PBEsol predicts that Pb2ScBiO6 (No. 225) has a mean atomic volume of 14.1 Å3/atom.
HSE06+D3 gives alpha-As2Te3 (-2.4% biaxial strain in the (100) plane) a mean atomic volume of 27.7 Å3/atom. In experiments on unstrained As2Te3 (C2/m), the volume is 28.47 Å³/atom (diffraction).